Al3P2As [Imm2] by PET-OMAD-S+D3(BJ) (machine-learned potential) -> arithmetic mean of the Voigt and Reuss shear moduli 39.55 GPa, E_VRH 102.2 GPa, polycrystalline Poisson's ratio ν (Hill average) 0.292, Vickers hardness H_V from an empirical formula 5.972 GPa, longitudinal wave speed c_L in a polycrystal 6.790 km s⁻¹, transverse wave speed c_T in a polycrystalline solid 3.683 km s⁻¹
α-Bi₂Se₃ by PET-OMat-S+D3(BJ) (machine-learned potential) -> arithmetic mean of the Voigt and Reuss shear moduli 19.61 GPa, E_VRH 50.34 GPa, stiffness matrix element C11 77.67 GPa, stiffness matrix element C12 24.53 GPa, stiffness matrix element C13 25.85 GPa, stiffness matrix element C33 48.88 GPa [lab value: Bi2Se3 (rhombohedral, R-3m): Young's modulus 58.6 GPa (298 K, 360 nm polycrystalline (001)-oriented film on sapphire, nanoindentation)]
trigonal SrAl₂NbO₆ [P3̄m1, no. 164] by MACE-MPA-0 (machine-learned potential) -> arithmetic mean of the Voigt and Reuss shear moduli 53.18 GPa, E_VRH 141.9 GPa, stiffness matrix element C11 163.6 GPa, stiffness matrix element C12 105.0 GPa, stiffness matrix element C13 129.5 GPa, stiffness matrix element C33 306.6 GPa
AlInN2 [R-3m] by PET-MAD-S 1.6 (machine-learned potential) -> arithmetic mean of the Voigt and Reuss shear moduli 133.3 GPa, E_VRH 333.9 GPa, stiffness matrix element C11 421.4 GPa, stiffness matrix element C12 154.3 GPa, stiffness matrix element C13 91.76 GPa, stiffness matrix element C33 505.8 GPa
Ag4CuNiSn2 [Pm] by PET-OMat-S (machine-learned potential) -> arithmetic mean of the Voigt and Reuss shear moduli 20.40 GPa, E_VRH 56.50 GPa
HfTiTaN3 [P3m1] by SevenNet-l3i5 (machine-learned potential) -> arithmetic mean of the Voigt and Reuss shear moduli 84.91 GPa, E_VRH 230.7 GPa, stiffness matrix element C11 389.3 GPa, stiffness matrix element C12 217.7 GPa, stiffness matrix element C13 228.3 GPa, stiffness matrix element C33 324.2 GPa
InBAsSb [R3m] by PBE+D3(BJ) -> arithmetic mean of the Voigt and Reuss shear moduli 40.18 GPa, E_VRH 101.0 GPa, stiffness matrix element C11 122.4 GPa, stiffness matrix element C12 38.97 GPa, stiffness matrix element C13 34.86 GPa, stiffness matrix element C33 167.3 GPa
trigonal CuZn₃O₄ [P3m1, no. 156] by MACE-MPA-0 (machine-learned potential) -> arithmetic mean of the Voigt and Reuss shear moduli 31.05 GPa, E_VRH 86.19 GPa, stiffness matrix element C11 178.2 GPa, stiffness matrix element C12 116.6 GPa, stiffness matrix element C13 95.65 GPa, stiffness matrix element C33 183.5 GPa
In3P2Sb [P3m1] by PET-OMat-S (machine-learned potential) -> arithmetic mean of the Voigt and Reuss shear moduli 24.04 GPa, E_VRH 61.59 GPa, stiffness matrix element C11 79.91 GPa, stiffness matrix element C12 29.79 GPa, stiffness matrix element C13 27.37 GPa, stiffness matrix element C33 93.54 GPa
hexagonal diamond Si [P6₃/mmc, no. 194] by GFN1-xTB (tight binding) -> arithmetic mean of the Voigt and Reuss shear moduli 44.85 GPa, E_VRH 114.0 GPa, stiffness matrix element C11 150.9 GPa, stiffness matrix element C12 53.31 GPa, stiffness matrix element C13 41.76 GPa [lab value: Si (Fd-3m): shear modulus 66.6 GPa (isotropic aggregate from single-crystal data), Young's modulus 160 GPa (298 K)]
trigonal In₂AlAs₃ [P3m1, no. 156] by DFT-LDA -> arithmetic mean of the Voigt and Reuss shear moduli 32.03 GPa, E_VRH 82.32 GPa, stiffness matrix element C11 112.4 GPa, stiffness matrix element C12 42.28 GPa, stiffness matrix element C13 35.71 GPa
rhombohedral ordered Mg₀.₅Zn₀.₅GeO₃ [R3, no. 146] by MACE-MPA-0 (machine-learned potential) -> arithmetic mean of the Voigt and Reuss shear moduli 72.70 GPa, E_VRH 189.2 GPa, stiffness matrix element C11 324.0 GPa, stiffness matrix element C12 133.6 GPa, stiffness matrix element C13 74.48 GPa, stiffness matrix element C33 246.3 GPa
orthorhombic ordered Cd₀.₅Mg₀.₂₅Zn₀.₂₅S [P222₁, no. 17] by MACE-MPA-0 (machine-learned potential) -> arithmetic mean of the Voigt and Reuss shear moduli 19.56 GPa, E_VRH 52.53 GPa
cubic BaSnO₃ [Pm3̄m, no. 221] by PET-OMAD-S (machine-learned potential) -> arithmetic mean of the Voigt and Reuss shear moduli 94.56 GPa, E_VRH 233.2 GPa, stiffness matrix element C11 275.6 GPa, stiffness matrix element C12 80.78 GPa, stiffness matrix element C44 92.69 GPa, polycrystalline Poisson's ratio ν (Hill average) 0.233 [lab value: shear modulus 99.9 GPa (cubic, ceramic, 298 K, about 95% dense), Young's modulus 244 GPa (powder, ultrasonic pulse-echo), Poisson's ratio 0.221 (polycrystal, 95% dense, ultrasonic pulse-echo)]
B1 InN by DFT (r2SCAN) -> arithmetic mean of the Voigt and Reuss shear moduli 109.3 GPa, E_VRH 274.2 GPa, stiffness matrix element C11 293.4 GPa, stiffness matrix element C12 132.3 GPa, stiffness matrix element C44 134.1 GPa
tetragonal ordered Ba₀.₅Ca₀.₅SnO₃ [P4/mmm, no. 123] by rigid-ion Morse (force field) -> arithmetic mean of the Voigt and Reuss shear moduli 89.58 GPa, E_VRH 225.5 GPa, stiffness matrix element C11 283.1 GPa, stiffness matrix element C12 96.58 GPa, stiffness matrix element C13 89.29 GPa, stiffness matrix element C33 286.3 GPa
fcc Ir [Fm-3m] by GFN1-xTB (tight binding) -> arithmetic mean of the Voigt and Reuss shear moduli 110.5 GPa, E_VRH 282.7 GPa, stiffness matrix element C11 352.9 GPa, stiffness matrix element C12 142.8 GPa, stiffness matrix element C44 114.3 GPa, polycrystalline Poisson's ratio ν (Hill average) 0.279 [lab value: shear modulus 209.6 GPa (polycrystal, 293 K), Young's modulus 528 GPa (fcc, 293 K), C11 580 GPa (fcc, 298 K), C12 242 GPa (single crystal, 300 K), C44 256 GPa (single crystal, 300 K), Poisson's ratio 0.262 (A1 (fcc))]
orthorhombic WMoTiSi₃ [Amm2, no. 38] by MACE-MPA-0 (machine-learned potential) -> arithmetic mean of the Voigt and Reuss shear moduli 110.5 GPa, E_VRH 283.8 GPa, polycrystalline Poisson's ratio ν (Hill average) 0.284, longitudinal wave speed c_L in a polycrystal 6.759 km s⁻¹, transverse wave speed c_T in a polycrystalline solid 3.711 km s⁻¹, Θ_D (elastic) 508.5 K
rhombohedral TiNbO₄ [R3̄m, no. 166] by MACE-MPA-0 (machine-learned potential) -> arithmetic mean of the Voigt and Reuss shear moduli 61.13 GPa, E_VRH 168.8 GPa, stiffness matrix element C11 316.5 GPa, stiffness matrix element C12 161.9 GPa, stiffness matrix element C13 223.3 GPa, stiffness matrix element C33 268.7 GPa
cubic OsRhAl₂ [Fm3̄m, no. 225] by PET-OMat-S (machine-learned potential) -> arithmetic mean of the Voigt and Reuss shear moduli 121.2 GPa, E_VRH 305.7 GPa, stiffness matrix element C11 370.0 GPa, stiffness matrix element C12 134.3 GPa, stiffness matrix element C44 123.5 GPa, polycrystalline Poisson's ratio ν (Hill average) 0.261
α-GeTe [R3m] by DFT (PBEsol) -> arithmetic mean of the Voigt and Reuss shear moduli 34.41 GPa, E_VRH 82.27 GPa, stiffness matrix element C11 108.3 GPa, stiffness matrix element C12 18.54 GPa, stiffness matrix element C13 26.41 GPa [lab value: shear modulus 20 GPa (resonant ultrasound spectroscopy at room temperature), Young's modulus 50.9 GPa (resonant ultrasound spectroscopy at room temperature)]
orthorhombic Fe₅Ni [Cmmm, no. 65] by PET-OMat-S (machine-learned potential) -> arithmetic mean of the Voigt and Reuss shear moduli 67.69 GPa, E_VRH 175.9 GPa
HgZnSe2 [P3m1] by DFT (PBE) (remark: doubtful) -> arithmetic mean of the Voigt and Reuss shear moduli 17.23 GPa, E_VRH 46.09 GPa, stiffness matrix element C11 67.54 GPa, stiffness matrix element C12 37.70 GPa, stiffness matrix element C13 31.34 GPa, stiffness matrix element C33 91.20 GPa
rhombohedral ordered Mg₀.₅Zn₀.₅SiO₃ [R3, no. 146] by SevenNet-0+D3(BJ) (machine-learned potential) -> arithmetic mean of the Voigt and Reuss shear moduli 94.05 GPa, E_VRH 238.7 GPa, stiffness matrix element C11 388.2 GPa, stiffness matrix element C12 134.0 GPa, stiffness matrix element C13 63.18 GPa, stiffness matrix element C33 288.4 GPa